Simulation summary

TPSS predicts that tetragonal ordered Hf₀.₅Ti₀.₅O₂ (space group #109) ((001) biaxial strain, ε = +0.75%) has a mean electron effective mass of 1.35 electron masses.
GGA-PBEsol predicts that tetragonal NaLaRu₂O₆ (space group #123) (lattice fixed to that of NaLaSn₂O₆) (remark: doubtful) has a largest spin moment on one atom of 1.174 μB.
GFN1-xTB (tight binding) gives rhombohedral ordered Sn₀.₅Si₂.₅N₄ (space group #166) a lowest optical phonon at the zone centre (negative if imaginary) of 184.3 cm⁻¹.
GGA-PBEsol gives orthorhombic Fe₂Ru₃Ni₃ (space group #47) (uniaxial strain ε = -1.2% along [010]) a density of states within about 0.2 eV of the Fermi level of 1.088 states/eV per atom, a spin polarisation near the Fermi level of 2.08 %, a largest spin moment on one atom of 2.356 μB, an energy relative to the unstrained cell of 1.184 meV/atom and a uniaxial stress, positive in tension of -2.787 GPa.
MACE-MPA-0 (machine-learned potential) gives tetragonal YScInN₃ (space group #107) a bulk modulus of 145 GPa.
GGA-PBE gives trigonal ordered W₀.₅Mo₀.₅N (space group #164) a density of states within about 0.4 eV of the Fermi level of 0.366 states/eV per atom.
GGA-PBE predicts that Ba2MgF6 (space group P-3m1) (on the lattice of Pb2MgF6) has a mean electron effective mass of 0.49 electron masses.
GGA-PBEsol gives orthorhombic HfZrTi₂O₈ (space group #25) (at 5 GPa) a lattice constant a of 3.439 Å, a lattice constant b of 3.471 Å, a lattice constant c of 10.13 Å, a density of 6.777 g/cm³, a mean distance to the nearest neighbour of 1.976 Å and a shortest distance from Hf to its first shell of neighbours of 2.007 Å.
GGA-PBEsol gives monoclinic LuLa₄Sc₃Si₄ (space group #12) (uniaxial strain ε = +1% along [001]) a lattice constant a of 6.090 Å, a lattice constant b of 15.91 Å, a lattice constant c of 6.160 Å, a density of 5.442 g/cm³, a mean distance to the nearest neighbour of 2.970 Å and a shortest distance from Sc to its first shell of neighbours of 2.866 Å.
PET-OMAD-S (machine-learned potential) predicts that monoclinic ordered TiGe₀.₅Si₁.₅ (space group #13) ((001) biaxial strain, ε = +3%) has an energy relative to the unstrained cell of 20.30 meV/atom and a mean in-plane stress, positive in tension of 7.185 GPa.
LAK predicts that trigonal VPt₃Se₈ (space group #164) (uniaxial strain ε = +2% along [1-100]) has a net magnetic moment of 0.15 μB per atom.
PET-OMat-S (machine-learned potential) predicts that rhombohedral ordered FeGe₀.₂₅Si₀.₇₅ (space group #146) ((0001) biaxial strain, ε = +3%) has an energy relative to the unstrained cell of 24.11 meV/atom and a mean in-plane stress, positive in tension of 10.62 GPa.
GGA-PBEsol gives trigonal RuIr (space group #164) a volume of 13.7 Å³ per atom.
PBEsol+D3 gives Te-I (uniaxial strain ε = +1.6% along [11-20]) a lowest optical phonon at the zone centre (negative if imaginary) of 76.83 cm⁻¹.
PBE+D3(BJ) predicts that trigonal InGa₃Se₃S (space group #156) has a calculated band gap of 0.69 eV.
r²SCAN gives cubic AgSbO₃ (space group #221) a volume of 12.1 Å³ per atom. When AgSbO3 (Fd-3m) is measured, the volume is 13.44 Å³/atom (298 K, diffraction).
r²SCAN predicts that RuNiCu3 (space group I4mm) (-2.4% biaxial strain in the (110) plane) has a lattice constant a of 2.535 Å, a lattice constant c of 18.01 Å, a density of 10.07 g/cm³, a mean distance to the nearest neighbour of 2.456 Å, a shortest distance from Ni to its first shell of neighbours of 2.415 Å and a longest distance from Ni to its first shell of neighbours of 2.535 Å.
GGA-PBEsol predicts that Ba10N5ClBr4 (space group R-3m) has a lattice constant a of 4.085 Å, a lattice constant c of 116.7 Å, a density of 5.311 g/cm³ and a mean distance to the nearest neighbour of 2.928 Å.
LDA gives trigonal Mg₂CdZnTe₄ (space group #156) (P3m1-type order, 30% pairs of dissimilar atoms) a formation energy of -0.59 eV per atom.
SevenNet-l3i5 (machine-learned potential) gives tetragonal Sr₂RuNbO₆ (space group #87) ((001) biaxial strain, ε = -1.5%) a volume of 12.8 Å³ per atom.
r²SCAN predicts that stannite Cu2HgSiTe4 (space group I-42m) has a formation energy of -0.15 eV per atom.
r²SCAN gives cubic Co₃Au (space group #221) a net magnetic moment of 1.40 μB per atom.
PET-OMat-S (machine-learned potential) gives cubic CsCuMoS₄ (space group #216) a formation energy of -0.59 eV per atom.
PBE+D3(BJ) gives monoclinic BaHgOSe (space group #6) (remark: doubtful: it includes the strain energy of another functional's geometry) a formation energy of -1.31 eV per atom.